DFT results

## Si2SbAsTe5 [P3m1], ordered P3m1 structure with 10% unlike-atom pairs
MACE-MPA-0 (machine-learned potential) results
remark: doubtful: it includes the strain energy of another functional's geometry
heat of formation: 0.04 eV/atom

## Au2CuIn3 [P-3m1]
SevenNet-l3i5 (machine-learned potential) results
heat of formation: -0.17 eV/atom

## Ba3Mg2Ta3Sb10 [Amm2]
PBE results
heat of formation: -0.09 eV/atom

## InBSb2 [R3m]
LDA results
heat of formation: 0.44 eV/atom

## Al2ScInN4 [I-4m2]
PBEsol results
heat of formation: -1.03 eV/atom

## SnPt2S6, sheet
PBEsol results
heat of formation: -0.44 eV/atom

## ordered In0.5Ga0.5Sb [P3m1]
PBEsol+D3 results
heat of formation: -0.06 eV/atom

## tungsten(VI) oxide (WO3) [P4/nmm]
PBE results
heat of formation: -2.16 eV/atom
experimental value: WO3 (monoclinic, P21/c): formation enthalpy -842.7 kJ/mol (298 K)

## CdPbSeTe [R3m]
r2SCAN results
heat of formation: -0.48 eV/atom

## YGa2 [P6/mmm]
revTPSS results
remark: doubtful: it includes the strain energy of another functional's geometry
heat of formation: -0.76 eV/atom
experimental value: formation enthalpy -204 kJ/mol (give or take 0.024, by direct synthesis calorimetry)

## SnPtS4 [P-3m1]
LDA results
heat of formation: -0.64 eV/atom

## Sn2Pb5Si [P3m1]
LDA results
heat of formation: 0.30 eV/atom

## PbBiSbTe4 [I-4m2]
PET-OMat-S (machine-learned potential) results
heat of formation: -0.12 eV/atom

## monoclinic HfO2 [P21/c]
r2SCAN results
remark: doubtful: it includes the strain energy of another functional's geometry
heat of formation: -3.92 eV/atom
experimental value: formation enthalpy -3.9547 eV/atom (monoclinic, 298 K)

## MoReS4 [P-6m2]
PBEsol results
remark: doubtful: it includes the strain energy of another functional's geometry
heat of formation: -0.66 eV/atom

## NbWSe4, two-dimensional structure
SevenNet-l3i5 (machine-learned potential) results
heat of formation: -0.70 eV/atom